First-principles data

BeAg₂GeO₄ (I4̄)
functional: GGA-PBEsol
calculated bandgap energy: 0.42 eV

Sc₂TiPd (P4/mmm)
functional: N12-SX
calculated bandgap energy: 0.00 eV

InSb (P6₃/mmc)
functional: HSE12s
calculated bandgap energy: 0.00 eV
experimental value: InSb (zincblende, F-43m): band gap 0.18 eV (298 K)

Ti₆Nb₃FeRu₂ (Cmmm)
functional: HISS
calculated bandgap energy: 0.00 eV

Ru2FeNiAl4 (P4mm)
functional: mTASK
calculated bandgap energy: 0.00 eV

CuS₂ (R3̄m)
functional: r2SCAN+rVV10
calculated bandgap energy: 0.00 eV
experimental value: CuS2 (pyrite, Pa-3): band gap 0 eV (a metal, no gap)

RuTi2O6 (P312)
functional: DFT-LDA
calculated bandgap energy: 0.00 eV

Sr₂HfMoO₆ (Fm3̄m)
functional: MN12-SX
calculated bandgap energy: 0.00 eV

B2 SrO, at 20 GPa
functional: r2SCAN meta-GGA
calculated bandgap energy: 3.17 eV
experimental value: SrO (NaCl type, Fm-3m) at ambient pressure: band gap 6.0 eV (approximate)

H₈TiN₂F₆ (P3̄m1), at 3 GPa
functional: DD-r2SCANH
calculated bandgap energy: 10.19 eV

ordered GaTe₀.₅Se₀.₅ (P6̄m2)
functional: GW (G0W0 from r2SCAN)
calculated bandgap energy: 1.51 eV
experimental value: GaTe0.5Se0.5 (alloy, monoclinic, C2/m): band gap 1.8 eV (nanostructure, photoluminescence)

D019 Ti₃In, +1% uniaxial strain along [1-100]
functional: DFT-LDA
calculated bandgap energy: 0.00 eV